First-principles data

Task: estimate the GGA-PBE result for Ru3Co in P-6m2.
Answer: D(E) averaged from about 0.2 eV below to about 0.2 eV above E_F 0.887 states/eV per atom, mean magnitude of the group velocity on the Fermi surface 4.750 10⁵ m/s, spin polarization ratio near the Fermi energy -12.68 % and maximum local spin moment 1.219 μB

As measured, unstrained Cs2PtCl6 (Fm-3m) has an optical gap of 2.16 eV (powder).
Task: estimate the GGA-PBE result for Cs2PtCl6 in Fm-3m (+1.5% uniaxial strain parallel to [001]).
Answer: calculated minimum direct energy gap 2.003 eV

When unstrained Hg (P21/c) is measured, the volume is 45.13 Å³/atom (diffraction).
Q: What does PBE+D3 give for Hg in P6/mmm (+1.6% uniaxial strain along [0001])?
A: The cell volume per atom is 29 Å3/atom.

Task: estimate the PET-MAD-S 1.6 (machine-learned potential) result for Al4PSb2As in Pmm2 (at 8 GPa).
Answer: cell volume per atom 23 Å3/atom

Task: estimate the GFN1-xTB (tight binding) result for HfSi5N8 in I-4.
Answer: cell volume per atom 11 Å3/atom

Q: What does GGA-PBEsol give for Fe3PdNi2 in C2/m (biaxial ε_∥ = -1%, (001) plane)?
A: The D(E) averaged from about 0.2 eV below to about 0.2 eV above E_F is 0.839 states/eV per atom, the spin polarization ratio near the Fermi energy is -53.40 %, the maximum local spin moment is 2.691 μB, the strain-induced change in total energy is 2.487 meV atom⁻¹ and the average of the two in-plane principal stresses (tension taken as positive) is -3.365 GPa.

In the lab, unstrained Cs (Im-3m) shows a volume of 111.66 Å³/atom (78 K, diffraction).
Q: What does GGA-PBEsol give for Cs in Im-3m (biaxial ε_∥ = +3%, (111) plane)?
A: The cell volume per atom is 112 Å3/atom.

Q: What does LAK give for YLuAl2O6 in R3?
A: The average electron effective mass is 0.53 mₑ.

Task: estimate the rigid-ion Morse (force field) result for tetragonal BaTiO3 in P4mm ((100) in-plane biaxial strain of +3%, no out-of-plane cell relaxation) (remark: doubtful).
Answer: lowest zone-center optical phonon frequency (negative if imaginary) 173.5 cm^-1

Q: What does GGA-PBE give for CaTiGa4 in P6/mmm?
A: The D(E) averaged from about 0.2 eV below to about 0.2 eV above E_F is 0.656 states/eV per atom.

Q: What does HSE give for a sheet of CrOCl?
A: The net magnetic moment μ is 1.0 Bohr magnetons per atom.

Task: estimate the GGA-PBE result for Cs2HgBiF6 in Fm-3m (at 4 GPa).
Answer: total density of states (TDOS) at E_F 0.331 states/eV per atom

Task: estimate the r²SCAN result for NiCu2Zn in P4/mmm.
Answer: D(E) averaged from about 0.2 eV below to about 0.2 eV above E_F 0.271 states/eV per atom and mean magnitude of the group velocity on the Fermi surface 6.564 10⁵ m/s

Q: What does GFN1-xTB (tight binding) give for a two-dimensional structure of WMo2S6?
A: The calculated bandgap energy is 1.5 eV.

Task: estimate the GFN1-xTB (tight binding) result for ordered Si0.125Ge0.875 in Amm2 (applied [100]–[010] shear of +1.2%).
Answer: strain-induced change in total energy 0.299 meV atom⁻¹ and shearing stress 0.333 GPa

Task: estimate the DFT-LDA result for TaVS5 in Pmm2 (applied [100]–[010] shear of +1.5%).
Answer: D(E) averaged from about 0.2 eV below to about 0.2 eV above E_F 0.309 states/eV per atom, strain-induced change in total energy 0.292 meV atom⁻¹ and shearing stress 0.273 GPa

Q: What does DFT-LDA give for Ga3AlN2As2 in Cmm2 (+0.5% biaxial strain in the (001) plane)?
A: The D(E) averaged from about 0.2 eV below to about 0.2 eV above E_F is 0.124 states/eV per atom.

Q: What does SevenNet-0 (machine-learned potential) give for Ru9Rh in P-6m2 (biaxial ε_∥ = -2%, (0001) plane)?
A: The strain-induced change in total energy is 5.686 meV atom⁻¹ and the average of the two in-plane principal stresses (tension taken as positive) is -2.987 GPa.

Task: estimate the EAM (force field) result for L12 Au3Ni in Pm-3m (at 4 GPa).
Answer: cell volume per atom 15 Å3/atom

Task: estimate the GFN1-xTB (tight binding) result for CrTi2VC4 in C2/m (biaxial ε_∥ = -0.8%, (100) plane).
Answer: cell volume per atom 9 Å3/atom

Task: estimate the PBE+D3(BJ) result for GaS in R-3m (biaxial ε_∥ = +2.4%, (0001) plane).
Answer: harmonic average of the effective mass of holes over crystal directions 0.310 mₑ, strain-induced change in total energy 9.093 meV atom⁻¹ and average of the two in-plane principal stresses (tension taken as positive) 2.822 GPa

When unstrained ZnSe (zinc blende, F-43m) is measured, the highest zone-centre phonon is 205 cm⁻¹ (powder, 300 K, Raman scattering).
Q: What does Stillinger-Weber (force field) give for wurtzite ZnSe in P6_3mc ((10-10) in-plane biaxial strain of +2.4%, no out-of-plane cell relaxation) (remark: without LO-TO splitting)?
A: The highest-frequency Γ mode without LO–TO splitting is 324 cm^-1.

Task: estimate the GGA-PBEsol result for ordered CuCl0.75Br0.25 in P4/mmm (remark: doubtful).
Answer: D(E) averaged from about 0.2 eV below to about 0.2 eV above E_F 0.042 states/eV per atom

Q: What does MS2 give for MnAu in Pm-3m?
A: The net magnetic moment μ is 0.0 Bohr magnetons per atom.